cubic double perovskite WMgBa2O6 by HSE06 → atomic volume 13 Å³/atom; vs experimental value: volume 13.35 Å³/atom (diffraction)
PdMnTiHf [P4mm] by r²SCAN+rVV10 → N(E) within ~0.2 eV of EF 0.607 states/eV per atom, average Fermi velocity 4.291 10⁵ m/s
IrRu2V3 [C2/m] by PBEsol (remark: without LO-TO splitting) → highest-frequency Γ mode without LO–TO splitting 250 1/cm
TiRu2Ge [Fm-3m], +1.8% shear strain between [110] and [001] by HSE06 → lowest Γ-point phonon frequency excluding acoustic modes (imaginary reported as negative) 203.9 1/cm